DFT results

compound, space group, theory, remark, result, experiment
tetragonal Ca3HgTl, No. 107, the RPA on formation and cohesion (on PBEsol's orbitals), -, compound formation energy from RPA total energies -0.41 eV/atom; RPA atomization energy per atom 1.81 eV/atom, -
A15 Mo3Ge, -, the RPA on formation and cohesion (on PBEsol's orbitals), -, compound formation energy from RPA total energies -0.18 eV/atom; RPA atomization energy per atom 5.91 eV/atom, formation enthalpy = -21 kJ/mol
alpha-ThSi2-type calcium disilicide, -, the RPA on formation and cohesion (on PBEsol's orbitals), -, compound formation energy from RPA total energies -0.30 eV/atom; RPA atomization energy per atom 3.70 eV/atom, "CaSi2 (6-layer polytype, R-3m): formation enthalpy = -113.4 kJ/mol, or -0.3918 eV/atom (powder, 298 K, Knudsen effusion mass spectrometry and microbalance)"
orthorhombic YNi4Si, No. 65, the RPA on formation and cohesion (on PBEsol's orbitals), -, compound formation energy from RPA total energies -0.56 eV/atom, -
cubic KNa2Bi, No. 225, the RPA on formation and cohesion (on PBEsol's orbitals), -, compound formation energy from RPA total energies -0.49 eV/atom; RPA atomization energy per atom 1.83 eV/atom, -
half-Heusler LiInSn, No. 216, the RPA on formation and cohesion (on PBEsol's orbitals), from fcc In and white Sn, compound formation energy from RPA total energies -0.27 eV/atom, -
Ni3Si, Pm-3m, the RPA on formation and cohesion (on PBEsol's orbitals), -, compound formation energy from RPA total energies -0.39 eV/atom, formation enthalpy = -149.1 kJ/mol (298 K)
hexagonal aluminium diboride, No. 191, the RPA on formation and cohesion (on PBEsol's orbitals), -, compound formation energy from RPA total energies -0.05 eV/atom; RPA atomization energy per atom 4.79 eV/atom, formation enthalpy = -16 kcal/mol (298 K)
orthorhombic MgSiN2, Pna21, the RPA on formation and cohesion (on PBEsol's orbitals), -, compound formation energy from RPA total energies -1.28 eV/atom; RPA atomization energy per atom 5.11 eV/atom, -
tetragonal Li3InGe2, No. 141, the RPA on formation and cohesion (on PBEsol's orbitals), from fcc In, compound formation energy from RPA total energies -0.24 eV/atom, -
tetragonal Pt3Ge, No. 140, the RPA on formation and cohesion (on PBEsol's orbitals), -, compound formation energy from RPA total energies -0.33 eV/atom, -
SrRh6Sb4, P-6m2, the RPA on formation and cohesion (on PBEsol's orbitals), -, compound formation energy from RPA total energies -0.59 eV/atom; RPA atomization energy per atom 4.66 eV/atom, -
cubic LiNiH3, No. 221, the RPA on formation and cohesion (on PBE's orbitals), -, compound formation energy from RPA total energies -0.17 eV/atom; RPA atomization energy per atom 2.67 eV/atom, -
cubic Li2SrSn, No. 225, the RPA on formation and cohesion (on PBEsol's orbitals), from white Sn, compound formation energy from RPA total energies -0.54 eV/atom, -
trigonal BaGaSn, No. 156, the RPA on formation and cohesion (on PBEsol's orbitals), from white Sn, compound formation energy from RPA total energies -0.65 eV/atom, -
rhombohedral Rh3Be4, No. 148, the RPA on formation and cohesion (on PBEsol's orbitals), -, compound formation energy from RPA total energies -0.63 eV/atom; RPA atomization energy per atom 4.77 eV/atom, -
δ-NbNi3, -, the RPA on formation and cohesion (on PBEsol's orbitals), -, compound formation energy from RPA total energies -0.27 eV/atom, "formation enthalpy = -127.2 kJ/mol, or -0.3296 eV/atom (powder, calorimetry)"
cubic Y4C3, No. 220, the RPA on formation and cohesion (on PBEsol's orbitals), -, compound formation energy from RPA total energies -0.48 eV/atom; RPA atomization energy per atom 5.76 eV/atom, -
PtBe2, Fddd, the RPA on formation and cohesion (on PBEsol's orbitals), -, compound formation energy from RPA total energies -0.67 eV/atom, -
orthorhombic PtSi, Pnma, the RPA on formation and cohesion (on PBEsol's orbitals), -, compound formation energy from RPA total energies -0.64 eV/atom, formation enthalpy = -120 kJ/mol (298.15 K)